First-principles data

NiLa4O8 (Cmmm) | r2SCAN | volume: 13.8 Å³ per atom
AlPd2Y (P63/mmc) | r2SCAN | density of states within about 0.2 eV of the Fermi level: 0.548 states/eV per atom
NiCoSi (Pnma), under an applied pressure of 15 GPa | vdW-DF-C09 | density of states within about 0.4 eV of the Fermi level: 0.733 states/eV per atom
SrRuTeO6 (P312), -1.5% biaxial strain in the (0001) plane | PBEsol | magnetic moment: 0.22 μB per atom
Co3U2Si (P63/mmc) | HSE06 | density of states within about 0.4 eV of the Fermi level: 0.418 states/eV per atom | spin polarisation near the Fermi level: 11.71 % | largest spin moment on one atom: 0.810 μB
In3MgCa3Sr (R-3m), R-3m atomic arrangement with 50% mixed pairs | PBEsol | density of states within about 0.4 eV of the Fermi level: 0.537 states/eV per atom | highest zone-centre vibration of the computed cell: 195.7 cm⁻¹ | energy relative to the R3m order with 50% unlike pairs: 5.313 meV/atom
MgPbPF (P4/nmm) | LDA | theoretical band gap: 0.59 eV
PdK2F3Cl (Amm2) | TASK (remark: doubtful) | electron effective mass: 2.41 electron masses
RhIrGe4 (P4/mmm) | rMGGAC | theoretical band gap: 0.00 eV
Ge2SiC (R-3m), under an applied pressure of 1.5 GPa | GFN1-xTB (tight binding) | volume: 18.6 Å³ per atom
CaNiO2 (P4/mmm), at 4 GPa | r2SCAN (remark: doubtful) | mean Fermi velocity: 2.335 10⁵ m/s | spin polarisation near the Fermi level: -57.89 % | largest spin moment on one atom: 0.411 μB
PbZn8 (I4/mmm) | r2SCAN | density: 8.167 g/cm³ | mean distance to the nearest neighbour: 2.635 Å | lattice constant a: 8.584 Å | lattice constant c: 4.030 Å | mean distance from the Zn site to its 12 nearest neighbours: 2.845 Å
Cs3TaS4 (I-42m) | LDA | volume: 41.4 Å³ per atom; vs experimental value: Cs3TaS4 (Pnma): volume = 35.46 Å³/atom (153 K, diffraction)
InHf2P (P63/mmc), (0001) biaxial strain, ε∥ = +1.5%, ε⊥ = 0 | r2SCAN | mean distance to the nearest neighbour: 2.676 Å | shortest distance from In to its first shell of neighbours: 3.111 Å | longest distance from In to its first shell of neighbours: 3.111 Å
Zn2Ag2F7 (C2/m) | HSE06 (remark: doubtful: the average over energy may be far from the value at the Fermi level itself, and can even change the other way) | density of states within about 0.4 eV of the Fermi level: 0.261 states/eV per atom
Ag2SrBaO8 (P1), fixed BaSrCu2O8 cell | r2SCAN (remark: doubtful) | hole mass (harmonic mean over directions): 3.082 m_e
CaAgBi (P-6m2), on the lattice of CaAgSb | GAM (remark: doubtful: it relaxed to a cell whose proportions differ from the given one's by over 8%) | density of states within about 0.2 eV of the Fermi level: 0.315 states/eV per atom
Au8Ag (I4/mmm), -1% uniaxial strain along [110] | PBEsol | density of states within about 0.2 eV of the Fermi level: 0.258 states/eV per atom
InRhCa (Pnma) | vdW-DF-cx | volume: 21.5 Å³ per atom
IrMn3 (I4/mmm), (001) in-plane biaxial strain of +1.2% | r2SCAN (remark: doubtful) | theoretical band gap: 0.00 eV; vs experimental value: unstrained IrMn3 (L12 (AuCu3 type), Pm-3m): band gap = 0 eV (metallic, no gap)
AlNaSiSe4 (I-4) | HSE06 | density: 3.520 g/cm³ | mean distance to the nearest neighbour: 2.389 Å | lattice constant a: 6.395 Å | lattice constant c: 9.088 Å | mean distance from the Na site to its 4 nearest neighbours: 2.924 Å
Ag3AsSe3 (R3c), fixed Ag3AsS3 cell | r2SCAN | theoretical band gap: 0.32 eV
Pt3Ti3GeSi2 (Imm2) | r2SCAN | volume: 17.1 Å³ per atom
As2O2Se (I4/mmm) | r2SCAN | density: 6.081 g/cm³ | mean distance to the nearest neighbour: 2.290 Å | lattice constant a: 3.572 Å | lattice constant c: 11.16 Å | mean distance from the As site to its 4 nearest neighbours: 2.104 Å
Co2FeTi2 (Immm), [001] axis strained uniaxially by +2% | vdW-DF2 | magnetic moment: 0.23 μB per atom
Os3Mo (Pmmn), (100) in-plane biaxial strain of +0.75% | HSE06 | volume: 14.3 Å³ per atom
Ni9Fe2Cr (P4/mmm) | LDA | density of states within about 0.4 eV of the Fermi level: 1.168 states/eV per atom | spin polarisation near the Fermi level: -11.03 % | largest spin moment on one atom: 2.810 μB
TaY6O12 (R-3) | MACE-MPA-0 (machine-learned potential) | bulk modulus: 143 GPa
ZnRhMg5 (P4/mmm) | TM | density of states within about 0.2 eV of the Fermi level: 0.425 states/eV per atom
BiRbCs2F6 (Fm-3m) | HSE06 | volume: 24.2 Å³ per atom; vs experimental value: volume = 22.96 Å³/atom (diffraction)
C18H24N2O4 (P-1), under an applied pressure of 1 GPa | rVV10 (remark: doubtful: the cell isn't fully relaxed) | volume: 8.0 Å³ per atom; vs experimental value: C18H24N2O4 (P-1) at ambient pressure: volume = 9.02 Å³/atom (93 K, diffraction)
Ni4Ta3 (I4/mmm), (110) in-plane biaxial strain of +0.8% | PBEsol | density of states within about 0.2 eV of the Fermi level: 0.515 states/eV per atom | energy relative to the unstrained cell: 2.317 meV/atom | mean in-plane stress, positive in tension: 3.353 GPa